Computed values

Formula & Symmetry & Case & Functional & Remark & Result & experiment \\
\hline
LaPd$_2$Ag$_3$ intermetallic & P6/mmm, no. 191 & - & OFR2 & - & density of states within about 0.2 eV of the Fermi level 0.302 states/eV per atom & - \\
AlBNP & Pmm2, no. 25 & -2% equibiaxial strain in (010) & DFT (r2SCAN) & - & longest distance from Al to its first shell of neighbours 1.907 Å; strain normal to the (010) plane 1.896 % & - \\
BiSF & P3m1, no. 156 & - & r2SCAN+D3(BJ) & - & lowest optical phonon at the zone centre (negative if imaginary) 113.5 cm⁻¹ & - \\
TiMoS$_3$Se & Cm, no. 8 & - & optB88-vdW & - & density of states within about 0.2 eV of the Fermi level 0.590 states/eV per atom & - \\
Zr6PtCu & Pm-3 & - & DFT (PBEsol) & - & density of states within about 0.2 eV of the Fermi level 1.264 states/eV per atom & - \\
Nb$_2$TaMo intermetallic & Fm$\bar{3}$m, no. 225 & - & DFT (r2SCAN) & - & electron-phonon coupling constant λ 0.754; electrons' mean free path at 300 K 4.984 nm & - \\
B6P & R-3m & - & hybrid DFT (HSE06) & - & computed band gap 3.22 eV & band gap = 3.4 eV (rhombohedral, 298 K, indirect) \\
barium aluminum tantalum oxide (Ba$_2$AlTaO$_6$) & Pmmm, no. 47 & lattice parameters set to Pb$_2$AlTaO$_6$ values & TASK & - & computed smallest direct gap 2.073 eV & - \\
SrPtSO$_6$ & P312, no. 149 & - & PBE0 & - & computed band gap 4.79 eV & - \\
MgPb2S3 & Immm & - & rVV10 & doubtful: it includes the strain energy of another functional's geometry & energy of formation -0.94 eV per atom & - \\
La2ZrN3 & P-3m1 & - & BLYP & - & energy of formation -1.45 eV per atom & - \\
Ti$_3$Ag$_4$ intermetallic & I4/mmm, no. 139 & - & DFT (PBEsol) & - & energy of formation -0.04 eV per atom & - \\
zinc-blende MnN & F$\bar{4}$3m, no. 216 & - & DFT (PBEsol) & - & volume 9.3 Å³ per atom & - \\
SO$_2$ & P1, no. 1 & - & r2SCAN+D3(BJ) & doubtful: two programs disagree under rVV10 & volume 17.9 Å³ per atom & SO2 (Aea2): volume = 18.45 Å³/atom (143 K, diffraction) \\
niobium tungsten titanium carbide (Nb$_2$WTiC$_4$) & P3m1, no. 156 & - & r2SCAN-L & doubtful: it includes the strain energy of another functional's geometry & energy of formation -0.25 eV per atom & - \\
magnesium manganese chromium selenide (MgMnCr$_4$Se$_8$) & F$\bar{4}$3m, no. 216 & - & PBEsol+DMFT & - & largest lasting moment of a d shell in the paramagnet 4.749 μB; largest instantaneous moment of a d shell 4.778 μB & - \\